compound, symmetry, theory, ΔHf [eV atom⁻¹], measured
Ir₂PrZr₂, "I4/mmm, tetragonal", DFT-r2SCAN, -0.84, -
In₂O₅Si, "Pnnm, orthorhombic", r2SCANh, -2.25, -
CsCl-type AlOs, -, DFT-r2SCAN, -0.44, "formation enthalpy -77 kJ/mol (powder, direct synthesis calorimetry)"
In₂PdRh, "Fm3̄m, cubic", DFT-r2SCAN, -0.51, -
HgS₄Ta₂, "P1, triclinic", r2SCAN+rVV10, -1.04, -
BiHf₂InO₈, "P2, monoclinic", DFT-r2SCAN, -2.52, -
mercury titanate, "R3̄, rhombohedral", r2SCAN+U, -2.11, -
Ag₂HfPd₂, "Cmcm, orthorhombic", DFT-PBEsol, -0.47, -